r2SCAN+rVV10 predicts that CdCaCs$_{2}$Cl$_{6}$ (Fm$\bar{3}$m) has a ρ of 3.54 g/cm^3, an energy above the convex hull of competing phases of 0 meV per atom and a cohesion energy of 3.57 eV atom⁻¹.
r2SCAN+rVV10 gives Cu$_{2}$NaGeSe$_{4}$ (I$\bar{4}$2m) a ρ of 4.92 g/cm^3, an energy above the convex hull of competing phases of 61 meV per atom, a cohesion energy of 3.48 eV atom⁻¹ and a total density of states (TDOS) at E$_{F}$ of 0.49 per eV per atom.
DFT (r2SCAN) gives Re$_{3}$Mo$_{4}$W$_{5}$Si$_{24}$ (C2/m) an average volume per atom of 13.3 Å³ per atom.
hybrid DFT (HSE06) gives Bi$_{4}$GeTe$_{7}$ (P$\bar{3}$m1) a theoretical E$_{g}$ (direct) of 0.95 eV and a theoretical band gap including spin-orbit coupling of 0.00 eV. Experiment gives it a band gap of 0.21 eV (electrical resistivity).
DFT (r2SCAN) gives Hf$_{4}$U$_{2}$NaP$_{7}$ (P$\bar{6}$m2) a theoretical band gap E$_{g}$ of 0.00 eV.
the study of doping limits (r2SCAN, against HSE06's band edges) gives AuCsTe (Pmma) a p-type doping limit relative to the valence band maximum of -0.05 eV, an n-type doping limit (E$_{CBM}$ − E$_{F}$) of 0.37 eV and a min(n-type doping limit below CBM, p-type doping limit above VBM) of -0.05 eV.
DFT (r2SCAN) gives NaVN2 (R3) a bulk elastic modulus of 49 GPa.
r2SCAN+rVV10 gives In$_{3}$Se$_{2}$ (R$\bar{3}$m) a formation enthalpy of -0.48 eV atom⁻¹.
DFT (r2SCAN) gives BeGeN2 (P-4m2) a shear modulus of elasticity of 159 GPa and an E-modulus of 382 GPa.
DFT (r2SCAN) predicts that Ir$_{2}$Rh$_{5}$Ta$_{4}$Hf$_{2}$Sb$_{7}$(1 $\bar{3}$ 2) (P1) (remark: may be polar) has an E$_{surf}$ of 1.79 J/m^2.
r2SCAN+U gives VPbNaO$_{5}$ (C2/c) a net magnetic moment μ of 0.00 Bohr magnetons per atom.
DFT (r2SCAN) predicts that Ni$_{2}$Fe$_{3}$Sb$_{4}$ (P4$_{2}$/m) has a ρ of 7.75 g/cm^3, a cohesion energy of 3.73 eV atom⁻¹ and a total density of states (TDOS) at E$_{F}$ of 0.513 per eV per atom.
RPBE gives niobium digermanide(11$\bar{2}$1) (P6$_{2}$22) (slab: large) an E$_{ad}$ of H using RPBE of -0.01 eV.
DFT (r2SCAN) gives Ti$_{2}$ThLa$_{2}$Cs$_{2}$O$_{10}$ (I4/mmm) an average volume per atom of 16.2 Å³ per atom.
derived from a search for surface states (r2SCAN+rVV10) gives MgSrSbCl (R$\bar{3}$m) a semi-local surface gap normalised to the bulk value, E$_{g}$,surf/E$_{g}$,bulk of 100 %.
r2SCAN+rVV10 gives Gd2BiO2 (I4/mmm) a bulk elastic modulus of 76 GPa.
DFT (r2SCAN) gives GaAuCo$_{4}$Fe$_{6}$ (P4/mmm) a max. atomic moment of 3.15 μ_B, a saturation magnetization of 0.00 T, a spin polarization ratio at the Fermi energy (absolute value) of 0.00 % and a ferromagnetic stabilization energy relative to the lowest competing magnetic order of -4 meV per magnetic atom.
DFT (r2SCAN) predicts that ZrFe2Si2 (I4/mmm) has a formation enthalpy of -0.56 eV atom⁻¹.
DFT (r2SCAN) gives Er$_{3}$As$_{5}$O$_{12}$(0 1 0) (P1) (remark: may be polar) an E$_{surf}$ of 0.82 J/m^2.
r2SCAN+U predicts that Mg$_{4}$Fe$_{8}$PO$_{32}$S$_{7}$F$_{8}$ (P1) has a formation enthalpy of -2.08 eV atom⁻¹.
DFT (r2SCAN) predicts that CsCu6P2 (P4/mmm) has a surface energy γ of the lowest-energy face in its most stable termination of 0.32 J/m^2.
vdW-DF-cx predicts that Pt2B (P-3m1) has a formation enthalpy of -0.14 eV atom⁻¹.
r2SCANh gives ReAl$_{7}$In$_{8}$Cu$_{16}$S$_{32}$ (P$\bar{4}$) a formation enthalpy of -0.79 eV atom⁻¹.
DFT (r2SCAN) predicts that Sn$_{3}$MgO$_{7}$(0 1 1) (P$\bar{1}$) has an E$_{surf}$ of 1.22 J/m^2.
DFT (r2SCAN) gives magnesium molybdate (P$\bar{1}$) a formation enthalpy of -2.47 eV atom⁻¹. Measurements on MgMoO4 (C2/m) find a formation enthalpy of -1401.2 kJ/mol (298 K).
hybrid DFT (HSE06) gives monobasic potassium phosphate (Fdd2) a theoretical band gap E$_{g}$ of 7.42 eV. Experimentally, KH2PO4 (I-42d) has an optical gap of 7.0 eV (approximate one-photon absorption edge).
DFT (r2SCAN) predicts that GaGd$_{3}$O$_{6}$ (Cmc2$_{1}$) has a formation enthalpy of -3.35 eV atom⁻¹.
DFT (r2SCAN) predicts that the (20-1) surface of GdAl23Si6O48 (Pm) has an E$_{surf}$ of 1.33 J/m^2.
hybrid DFT (HSE06) predicts that Zn2TiO4 (R-3) has an average volume per atom of 13.9 Å³ per atom. Experiment gives Zn2TiO4 (P4322) a volume of 10.81 Å³/atom (diffraction).
DFT (r2SCAN) gives the (11-20) surface of Fe2Co3Si (P-3m1) a WF of 4.87 eV.
r2SCAN+rVV10 predicts that Bi$_{3}$Hf$_{11}$Cs (P$\bar{3}$m1) has a flatness of the Wulff construction of 7.58, a dominant facet family's share of the equilibrium crystal shape (ECS) area of 80 %, a Wulff-shape surface energy Σγ_hkl A$_{hkl}$/ΣA_hkl of 0.40 J/m^2, an E$_{f}$ of a 5 nm nanoparticle of 0.090 eV atom⁻¹ and a sphericity of the equilibrium crystal shape of 0.50.
DFT (r2SCAN) gives Mo$_{7}$Ti$_{2}$NiS$_{18}$ (Cm) a bulk elastic modulus of 52 GPa.